First-principles data

At the DFT (PBEsol) level, orthorhombic Cu2La2O5 in No. 55 (under biaxial strain of +2.4% in the (001) plane) shows a computed band gap of 0.00 eV.

At the HSE06 hybrid DFT level, SrCuInS3 in Cmcm shows a computed band gap of 1.61 eV.

According to DD-RSH-CAM, orthorhombic BiAuCs2 in No. 63 ((001) in-plane biaxial strain of +3%, no out-of-plane cell relaxation) has a computed band gap of 1.27 eV.

At the OFR2 level, rock-salt ScN in Fm-3m (+1.5% biaxial strain in the (110) plane, other dimensions held) (remark: doubtful: the gap is so narrow that the bands may be crossed or inverted) shows a computed band gap of 0.06 eV. In the lab, unstrained ScN (Fm-3m) shows a band gap of 0.9 eV.

According to HSE03, trigonal IrCo2TiSi5 in No. 156 has a computed band gap of 0.00 eV.

According to HSE06 hybrid DFT, Rb2LiCrH6 in P-3m1 has a computed band gap of 4.79 eV.

At the HSE06 hybrid DFT level, Ni3Co3Ga2 in Pmmm (+1.2% biaxial strain in the (001) plane) (remark: doubtful: it relaxed to a cell whose proportions differ from the given one's by over 8%) shows a computed band gap of 0.00 eV.

According to ωB97X, monoclinic GaCuMg2Se4 in No. 5 has a computed band gap of 6.72 eV.

According to HSE06 hybrid DFT, Ir4HgGa3 in P4/mmm (on the lattice of Ir4ZnGa3) has a computed band gap of 0.00 eV.

At the GAM level, rhombohedral SnSi5 in No. 155 shows a computed band gap of 0.68 eV.

At the MVS level, Co2Pt in C2/m (spins parallel) shows a computed band gap of 0.00 eV.

At the GLLB-SC level, cubic perovskite BZO ((110) in-plane biaxial strain of -3%, no out-of-plane cell relaxation) shows a computed band gap of 6.17 eV. Experiment gives unstrained BaZrO3 (Pm-3m) a band gap of 5.1 eV (powder, UV-vis diffuse reflectance).

According to r2SCAN+D3(BJ)-ATM, orthorhombic AgLi2NaI4 in No. 39 has a computed band gap of 3.46 eV.

According to SOGGA, tetragonal Ag3CuTi4Zr4 in No. 107 has a computed band gap of 0.00 eV.

According to mBEEF, ScIr2Ga in Fm-3m has a computed band gap of 0.00 eV.

At the r2SCAN+D3(BJ) level, trigonal Al4Ga2Sb3As3 in No. 156 shows a computed band gap of 0.71 eV.

According to vdW-DF2, tetragonal bismuth oxyselenide in No. 139 has a computed band gap of 0.21 eV.

According to r2SCAN0, wurtz-stannite copper zinc silicon sulfide has a computed band gap of 3.69 eV. Measurements on it find a band gap of 3.25 eV (orthorhombic, wurtzite-derived).

At the HSE06+D3(BJ) level, Pt5SSe4Te5 in P3m1 (+1% biaxial strain in the (0001) plane, other dimensions held) shows a computed band gap of 0.00 eV.

At the r2SCANh level, cubic carbon in No. 227 shows a computed band gap of 5.06 eV. Measurements on it find a band gap of 5.5 eV (diamond, bulk).

According to DFT-LDA, epsilon-titanium monoxide (under biaxial strain of +1.5% in the (0001) plane) has a computed band gap of 0.00 eV.

According to evGW0@r2SCAN, Hf2Sn2S7Se in P3m1 has a computed band gap of 1.69 eV.

At the r2SCAN meta-GGA level, orthorhombic MnRb2Br4 in No. 69 (+2% uniaxial strain parallel to [001]) shows a computed band gap of 3.43 eV.

At the HSE06 hybrid DFT level, monoclinic Sc4La2As2S in No. 8 ((001) in-plane biaxial strain of -2.4%, no out-of-plane cell relaxation) shows a computed band gap of 0.00 eV.